AgIn2PSe2 in I-4m2, +1% biaxial strain in the (001) plane by r²SCAN => volume 27 Å³ per atom
Ba2SrGa2 in #164 by GGA-PBEsol => energy of formation -0.3 eV per atom
germanium nitride in #159, -2.4% uniaxial strain along [11-20] by r2SCAN+D3(BJ) => volume 12 Å³ per atom
WSSe in #160, +1.5% biaxial strain in the (0001) plane by r2SCAN+rVV10 => volume 20 Å³ per atom
B1 zinc oxide, +0.75% uniaxial strain along [001] by GGA-PBEsol => volume 10 Å³ per atom [expt.: unstrained ZnO (P63mc): volume = 11.90 Å³/atom (298 K, diffraction)]
CaTi2Ir2 in I4/mmm, at 5 GPa by HSE => volume 19 Å³ per atom
HfWC in P31m by PET-OMAD-S (machine-learned potential) => volume 14 Å³ per atom
rock-salt BaO in Fm-3m by rigid-ion Morse (force field) => volume 21 Å³ per atom
SnMoS4 in #160 by r2SCAN+D3(BJ) => lattice constant a 3.376 Å, lattice constant c 36.72 Å, density 4.714 g/cm³, mean distance to the nearest neighbour 2.496 Å
NbRh3 in Pm-3m by DFT-LDA => volume 14 Å³ per atom [expt.: volume = 14.34 Å³/atom (diffraction)]
CaZn2In in Fm-3m by HISS+SOC (remark: doubtful) => mean Fermi velocity 10.49 10⁵ m/s
Li2Sr2PAs in #187 by r²SCAN => volume 23 Å³ per atom